[PBE] Fe2Pt3Ni3 (Cmmm), +3% uniaxial strain along [010]: volume = 13 Å³ per atom
[PET-OMat-S (machine-learned potential)] orthorhombic ordered Sn0.1Ge0.9 (Imm2): lowest optical phonon at the zone centre (negative if imaginary) = 50.46 cm⁻¹
[PET-OMat-S (machine-learned potential)] rock-salt KH: volume = 23 Å³ per atom; vs experimental value: volume 23.15 Å³/atom (diffraction)
[WC] Sc3C2I (P-3m1) (remark: doubtful: the gap is so narrow that the bands may be inverted): electron effective mass = 0.41 electron masses
[MACE-MPA-0 (machine-learned potential)] orthorhombic ordered Cd0.25Zn0.75 (Pmm2), [010] axis strained uniaxially by -1.6%: volume = 17 Å³ per atom
[PBEsol] W2MoTe2SSe3, sheet, +1.5% biaxial strain in its plane: electron effective mass = 0.39 electron masses
[GW (G0W0@PBE)] tetragonal ordered Sn0.5Ge0.5C3 (P-42m): theoretical smallest direct gap = 1.563 eV
[PBE] tetragonal HfSe2 (I-42d): elastic constant C33 = 17.90 GPa, elastic constant C44 = 6.19 GPa, Poisson's ratio (Hill average) = 0.193, longitudinal speed of sound in a polycrystal = 1.651 km/s, transverse speed of sound in a polycrystal = 1.019 km/s, elastic Debye temperature = 101.7 K
[PBEsol] hexagonal CdTe, under biaxial strain of -3% in the (0001) plane: hole mass (harmonic mean over directions) = 0.165 m_e, energy relative to the unstrained cell = 14.75 meV/atom, mean in-plane stress, positive in tension = -2.353 GPa; vs experimental value: unstrained CdTe (F-43m): hole mass 0.72 m_e
[PBEsol] tetragonal Ba2ScTaO6 (P4/mmm): volume = 14 Å³ per atom
[r²SCAN] cubic Ba2RuTaO6 (Fm-3m) (remark: doubtful: it includes the strain energy of another functional's geometry): formation energy = -2.7 eV per atom
[RPBE] LiBaAs (P-6m2), -1.2% biaxial strain in the (0001) plane: volume = 28 Å³ per atom
[LDA] rhombohedral GaInAsSb (R3m), [0001] axis strained uniaxially by +4.5%: volume = 28 Å³ per atom
[WC] WGePt (Amm2): theoretical band gap = 0.0 eV
[MACE-MPA-0 (machine-learned potential)] cubic Mg4ReGa (F-43m): formation energy = 0.6 eV per atom
[PET-OMAD-S (machine-learned potential)] cubic Cu2O (Pn-3m): lowest optical phonon at the zone centre (negative if imaginary) = 37.04 cm⁻¹
[r²SCAN] SiSn (P63mc): volume = 27 Å³ per atom
[PBEsol] TiGeSiO6 (P2), -3% biaxial strain in the (001) plane, other dimensions held (remark: doubtful): electron effective mass = 3.57 electron masses
[PBE] alpha-quartz SiO2 (P3221), +1.2% biaxial strain in the (0001) plane: volume = 14 Å³ per atom; vs experimental value: unstrained SiO2 (P3121): volume 12.58 Å³/atom (diffraction)
[PBE] monoclinic ordered Ga0.5Al0.5N (Pm): volume = 11 Å³ per atom
[PBE] tetragonal LaGdCuO4 (I4mm) (remark: doubtful): density of states within about 0.2 eV of the Fermi level = 0.118 states/eV per atom, spin polarisation near the Fermi level = 10.08 %
[PBEsol] trigonal ordered Cd0.5Zn0.5Te (P3m1), under biaxial strain of +1.5% in the (0001) plane: energy relative to the unstrained cell = 3.337 meV/atom, mean in-plane stress, positive in tension = 1.210 GPa
[PET-MAD-S 1.6 (machine-learned potential)] trigonal ordered Ge0.375Si0.625 (P3m1), under biaxial strain of -1.5% in the (0001) plane: lowest optical phonon at the zone centre (negative if imaginary) = 68.32 cm⁻¹
[CHGNet 0.3.0 (machine-learned potential)] monoclinic ZrGeO4 (P2/c) (remark: without LO-TO splitting): highest zone-center phonon = 848 cm⁻¹; vs experimental value: ZrGeO4 (I41/a): highest zone-centre phonon 802 cm⁻¹ (powder, Raman spectroscopy)